GGA-PBE predicts that a (001)-oriented film of TaSi2 (tantalum disilicide) (≈9-Å-thick layer) has a work function φ of 4.34 eV.
GGA-PBEsol predicts that the (010) monoclinic FeNiB2 surface (space group P21/m) (4.5 Å thin film) (remark: doubtful) has a work function φ of 5.30 eV.
optB88-vdW predicts that the (100) orthorhombic CoPd surface (space group Pmmn) (7.9 Å thin film) has a work function φ of 4.49 eV.
PW91 gives the (010) surface of CSi7 (space group Cm) (5.4 Å film) a work function φ of 4.92 eV.
When In (I4/mmm) is measured, the work function is 4.1 eV. GGA-PBE gives the (111) bcc indium surface (6.6 Å thin film) a work function φ of 3.83 eV.
optB88-vdW gives the (010) orthorhombic HfTiVN3 surface (space group Imm2) (4.4 Å thin film) a work function φ of 2.92 eV.
GGA-PBEsol predicts that the (110) tetragonal RuIrZnSn surface (space group P4mm) (6.6 Å thin film) has a work function φ of 4.82 eV.
GGA-PBE predicts that the (11-20) trigonal Pb3C2Ge surface (space group P3m1) (6.0 Å thin film) has a work function φ of 3.59 eV.
GGA-PBE predicts that the (100) orthorhombic Pd2GeSi surface (space group Pmn21) (7.0 Å thin film) has a work function φ of 4.46 eV.
Experiment gives Zr (P63/mmc) a work function of 4.05 eV (photoelectric measurement). LDA predicts that the (11-20) α-zirconium surface (space group P63/mmc) (8.0 Å thin film) has a work function φ of 3.39 eV.
GGA-PBEsol predicts that the (11-20) rhombohedral Ti2Pt2GeSi surface (space group R3m) (4.2 Å thin film) has a work function φ of 4.24 eV.
GGA-PBE predicts that a (111)-oriented film of Ag3Au (roughly 9 Å in thickness, outermost Au sites occupied by Al) has a work function φ of 4.62 eV.
GGA-PBE gives a (001)-oriented film of Ni (nickel) (roughly 9 Å in thickness, outermost Ni sites occupied by Fe) a work function φ of 4.39 eV.
GGA-PBE gives the (010) orthorhombic CoNiGeSi surface (space group Pmn21) (5.3 Å thin film) a work function φ of 4.70 eV.
LDA gives the (100) surface of FeB-type TiSi (space group Pnma) (6.5 Å film) a work function φ of 3.28 eV.
WC predicts that the (001) monoclinic Ta3GeSi5 surface (space group C2) (19.8 Å thin film) has a work function φ of 4.19 eV.